First-principles data

Q: What does LDA give for Ge1 Pd1 Pt1 Si1(010) surface [P21/m, no. 11] (5.4 Å film) (remark: doubtful: it includes the strain energy of another functional's geometry)?
A: The specific surface energy is 1.7 J/m2.

Task: estimate the rSCAN result for a molybdenum-for-vanadium substitution (Mo_V) in 211 MAX phase vanadium aluminum carbide (1 in 16) (remark: doubtful: it includes the strain energy of another functional's geometry).
Answer: substitution energy E_sub 0.7 eV

Task: estimate the PBE result for a nitrogen-for-oxygen substitution (NO) (site 1 of 5) in Nb1 O5 Ta1 [Pmc21, no. 26] (5% N).
Answer: calculated largest gap near EF 1.198 eV and calculated energy of the lowest unoccupied state relative to the highest occupied state 1.050 eV

Task: estimate the LDA result for Mn1 P2 S6 Sn1 [C2, no. 5].
Answer: magnetic moment 0.5 μ_B/atom

Task: estimate the PBE result for nickel trialuminide(11-20) surface [R-3m, no. 166] (7.2 Å film).
Answer: average nearest-neighbor distance ⟨dNN⟩ 2.490 Å, film thickness measured between the outermost atomic centers 5.716 Å and smallest interatomic separation 2.333 Å

Q: What does PBEsol give for a tantalum-for-calcium substitution (TaCa) in calcium diazenide [I4/mmm, no. 139] (1 in 8)?
A: The electronic density of states near the Fermi level (within about 0.4 eV) is 0.441 states/eV per atom.

Task: estimate the LDA result for Br1 I1 S2 Sb2 [Pmn21, no. 31].
Answer: calculated band gap 1.6 eV

Task: estimate the PBE result for pyrite-type copper disulfide.
Answer: calculated band gap 0.0 eV
When CuS2 (Pa-3) is measured, the band gap is 0 eV (a metal, no gap).

Task: estimate the LDA result for ordered Hf0.5Zr0.5S3 [Pm, no. 6].
Answer: calculated band gap 0.8 eV

Q: What does PBE give for germanium telluride [P63/mmc, no. 194] (remark: doubtful)?
A: The electronic density of states near the Fermi level (within about 0.2 eV) is 0.126 states/eV per atom.

Q: What does PET-MAD-S 1.6 (machine-learned potential) give for a neutral nitrogen interstitial (N_i) in β-nickel monoaluminide (32-atom cell, Al-rich)?
A: The E_f is 1.5 eV.

Task: estimate the PBE result for a carbon-for-nitrogen substitution (CN) (site 5 of 8) in Ge1 N4 Si2 [Pm, no. 6] (1 in 16).
Answer: unit-cell parameter a 7.787 Å, unit cell dimension b 3.001 Å, lattice parameter c 7.851 Å, mean distance between the dopant and its 3 nearest neighbours 1.851 Å and lattice volume change on a per-atom basis 1.117 %

Task: estimate the PBEsol result for Mo1 Si6 W2(100) surface [C2/m, no. 12] (15.7 Å film).
Answer: electronic density of states near the Fermi level (within about 0.2 eV) 0.338 states/eV per atom

Q: What does PBE give for Li1 Sn1 [P2/m, no. 10]?
A: The cell volume per atom is 21 A^3/atom.
As measured, it has a volume of 20.53 Å³/atom (diffraction).

Task: estimate the PBE result for ordered In0.5Al1.5O3 [R3, no. 146].
Answer: C13 99.79 GPa, C33 341.3 GPa and C44 95.07 GPa

Task: estimate the RPBE result for In1 Ni2 Sb1 [Pmn21, no. 31].
Answer: cell volume per atom 18 A^3/atom

Task: estimate the PBE result for Al4 Cu1 Ir1(100) surface [I422, no. 97] (12.1 Å film).
Answer: specific surface energy 1.5 J/m2

Task: estimate the PBE result for a gold-for-palladium substitution (AuPd) in ThCr2Si2-type LaPd2As2 (1 in 10).
Answer: electronic density of states near the Fermi level (within about 0.4 eV) 0.385 states/eV per atom

Task: estimate the LDA result for a nanosheet of Cu1 O2 Sn1 [P4mm, no. 99] (1 layer) (remark: doubtful).
Answer: work function Φ 5.2 eV

Q: What does mBJ give for Pt substituting for Ag in Ag2O [P42/nnm] (under -0.8% of biaxial strain in the (001) plane, 1 in 16) (remark: doubtful)?
A: The net magnetic moment of the simulation cell (spin only) is 0.931 μB.

Q: What does revPBE give for the (10-10) face of lonsdaleite (carbon) (13.1 Å film, hydrogen-capped)?
A: The ionization energy is 2.8 eV.

Task: estimate the PBEsol result for Mo3 N2 Ti1(010) surface [Imm2, no. 44] (4.2 Å film).
Answer: average nearest-neighbor distance ⟨dNN⟩ 2.072 Å, film thickness measured between the outermost atomic centers 2.552 Å and smallest interatomic separation 2.041 Å

Task: estimate the PBE result for the (100) surface of rutile SnO2 [P42/mnm] (4.8 Å film).
Answer: calculated min. direct gap 1.859 eV
Experimentally, SnO2 (P42/mnm) has a band gap of 3.5 eV (n-type electrode).

Task: estimate the WC result for D022 VNi3(100) surface (7.1 Å film).
Answer: work function Φ 4.3 eV

Task: estimate the PBEsol result for a sheet of HfSnSeS3 (remark: doubtful: it includes the strain energy of another functional's geometry).
Answer: enthalpy of mixing from the two-dimensional end members Sn2SeS3 and Hf2SeS3 of the same structure type 69.75 meV atom⁻¹

Task: estimate the SevenNet-0 (machine-learned potential) result for the (111) face of gray tin (tin) (11.3 Å film, hydrogen-capped).
Answer: surface energy γ relative to the bulk crystal and gas-phase H2 0.297 J/m2

Task: estimate the PBE result for a neutral Ni-on-Co antisite in CoNiSi4 [R-3m] (24-atom cell).
Answer: electronic density of states near the Fermi level (within about 0.4 eV) 0.171 states/eV per atom

Task: estimate the RPBE result for Cs1 I3 Ti1 [Pm-3m, no. 221].
Answer: maximum local spin moment 1.618 μB

Task: estimate the PBE+D3(BJ) result for a thin film exposing the (110) face of sodium iodide (about 11 Å thick, with Ag for the outermost Na).
Answer: ionization energy 6.2 eV

Task: estimate the HSE06 result for C2 Ga1 V1(11-20) surface [P63mc, no. 186] (6.6 Å film).
Answer: calculated min. direct gap 1.378 eV

Q: What does PBE give for a bismuth-for-silicon substitution (BiSi) (site 1 of 2) in alpha-silicon nitride [P31c, no. 159] (1 in 12)?
A: The net magnetic moment of the simulation cell (spin only) is 0.999 μB and the maximum local spin moment is 0.226 μB.

Q: What does optB88-vdW give for Pd1 Rb2 Te2(100) surface [Immm, no. 71] (6.0 Å film)?
A: The work function Φ is 3.2 eV.